First-principles data

According to MACE-MPA-0 (machine-learned potential), V2B3 (vanadium boride) in Cmcm, No. 63 has a lowest q = 0 optical phonon frequency ν_opt (minus sign if imaginary) of 171.1 cm⁻¹.
According to PET-OMat-S (machine-learned potential), LiRh2In in Fm-3m (remark: without LO-TO splitting) has an ω_max(Γ) of 361 cm⁻¹.
At the rSCAN level, Ta2WMoSe8 in P3m1 shows a DOS near E_F (about ±0.4 eV) of 0.334 states/eV per atom.
According to HISS+SOC, HgCd2Zn3Te6 (mercury cadmium zinc telluride) in P3m1, No. 156 has a theoretical lowest direct bandgap of 1.241 eV, a directionally averaged hole effective mass (harmonic mean) of 0.196 m₀, a Voigt–Reuss–Hill shear modulus of 20.22 GPa, an isotropic Young's modulus in the Voigt–Reuss–Hill (VRH) scheme of 53.03 GPa, an elastic stiffness constant C11 of 76.62 GPa and an elastic stiffness constant C12 of 31.93 GPa.
At the GGA-PBEsol level, Mg4SeTe3 in I-42m, No. 121 shows a static relative permittivity of 7.9.
According to r²SCAN, rock-salt InSe in Fm-3m (+2.25% biaxial strain in the (001) plane, other dimensions held) (remark: without LO-TO splitting) has an ω_max(Γ) of 96 cm⁻¹. Experiment gives unstrained InSe (γ (3R), R3m) a highest zone-centre phonon of 225 cm⁻¹ (single crystal, A1 nonpolar mode, Raman scattering).
According to rVV10, the Ti-Cu-In-Ga compound Ti2Cu2InGa in P-6m2, No. 187 has a DOS near E_F (about ±0.2 eV) of 0.953 states/eV per atom.
According to HSE, the Y-Pt compound YPt in P63/mmc, No. 194 has a theoretical E_gap of 0.00 eV.
According to DFT-LDA, AlBiSe (aluminum bismuth selenide) in P21/m, No. 11 (-2.4% uniaxial strain along [010]) (remark: without LO-TO splitting) has an ω_max(Γ) of 394 cm⁻¹.
According to GGA-PBEsol, half-Heusler VCoGe (remark: doubtful) has a directionally averaged hole effective mass (harmonic mean) of 1.423 m₀.
According to PET-MAD-S 1.6 (machine-learned potential), Cu2CdSnSeSTe2 in Cm, No. 8 (remark: without LO-TO splitting) has an ω_max(Γ) of 280 cm⁻¹.
At the PET-OMAD-S (machine-learned potential) level, Cd2Zn4Se3Te3 in P3m1 shows an atomic volume of 27.1 Å³ per atom.
At the GGA-PBEsol level, Ba2Zn2SiGe in P-6m2, No. 187 shows a ρλ perpendicular to the c-axis of 36.10 10⁻¹⁶ Ω m², a ρ_0λ along c of 97.99 10⁻¹⁶ Ω m², a Poisson's ratio from the Hill-averaged bulk and shear moduli of 0.226, a longitudinal wave velocity of the polycrystalline aggregate of 4.097 km/s, a transverse wave speed c_T in a polycrystalline solid of 2.437 km/s and a θ_D from elastic constants of 270.3 K.
According to PET-MAD-S 1.6 (machine-learned potential), the Ta-Ti-W compound Ta3Ti2W in Cmmm, No. 65 has an enthalpy of formation of 0.00 eV per atom.
According to PET-OMat-S (machine-learned potential), NaHgSb (sodium mercury antimonide) in P4/nmm, No. 129 has a bulk modulus K of 23 GPa.
At the GGA-PBEsol level, In3Ga2AsSb4 in Imm2, No. 44 shows an enthalpy of formation of -0.10 eV per atom.
According to r²SCAN, HfPtSi (hafnium platinum silicide) in Pnma, No. 62 has an atomic volume of 16.0 Å³ per atom. When it is measured, the volume is 15.91 Å³/atom (diffraction).
According to DFT-LDA, zinc-blende ZnSe in F-43m (-3% uniaxial strain along [001]) (remark: without LO-TO splitting) has an ω_max(Γ) of 222 cm⁻¹. In experiments on unstrained ZnSe (zinc blende, F-43m), the highest zone-centre phonon is 205 cm⁻¹ (powder, 300 K, Raman scattering).
At the HSE level, Au2HgSnTeSe3 in Cm, No. 8 (remark: doubtful: it includes the strain energy of another functional's geometry) shows an enthalpy of formation of -0.18 eV per atom.
According to GGA-PBEsol, Co2Pt2Al in C2/m has an atomic volume of 12.9 Å³ per atom.
According to PBEsol+U, Zr3VO in Pm-3m has an atomic volume of 17.0 Å³ per atom.
At the r²SCAN+rVV10+SOC level, CaPdAl6 in P4/mmm shows an atomic volume of 19.2 Å³ per atom.
At the AM05 level, Mg4S2SeTe in Cm, No. 8 (remark: doubtful: it includes the strain energy of another functional's geometry) shows an enthalpy of formation of -1.13 eV per atom.
According to GFN1-xTB (tight binding), ZrTiS6 (zirconium titanium sulfide) in Pm, No. 6 (remark: doubtful: it relaxed to a cell whose proportions differ from the given one's by over 8%) has an atomic volume of 17.5 Å³ per atom.